Calculated properties

Compound	Space group	Theory	V/N [Å³/atom]	expt.
CdInO8Sc4	F-43m, no. 216	DFT (r2SCAN)	13.2	-
GaSc	Pm-3m, no. 221	r2SCAN+rVV10	18.4	GaSc (Cmcm): volume 19.98 Å³/atom (diffraction)
Be3SiV2	P6_3/mmc, no. 194	DFT (r2SCAN)	10.1	-
As3Be4K	P4/mmm, no. 123	DFT (r2SCAN)	17.4	-
GdCo2	Fd-3m	DFT (r2SCAN)	15.6	-
MgSn2Te3	P-3m1, no. 164	r2SCAN+rVV10	30.0	-
Tl3GeTe3	R-3	r2SCAN+rVV10	33.3	-
Li2Lu2N7Y4	R-3m, no. 166	DFT (r2SCAN)	13.2	-
CuO	Pbam, no. 55	r2SCAN+U	10.5	CuO (C2/c): volume 10.13 Å³/atom (diffraction)
Cs2GaInTe4	Cc, no. 9	r2SCAN+rVV10	40.9	-
PbWO4-III	P21/c	DFT (r2SCAN)	14.1	PbWO4 (I41/a): volume 15.28 Å³/atom (diffraction)
pyrite-type O2Pb	-	DFT (r2SCAN)	12.9	O2Pb (P42/mnm): volume 13.87 Å³/atom (diffraction)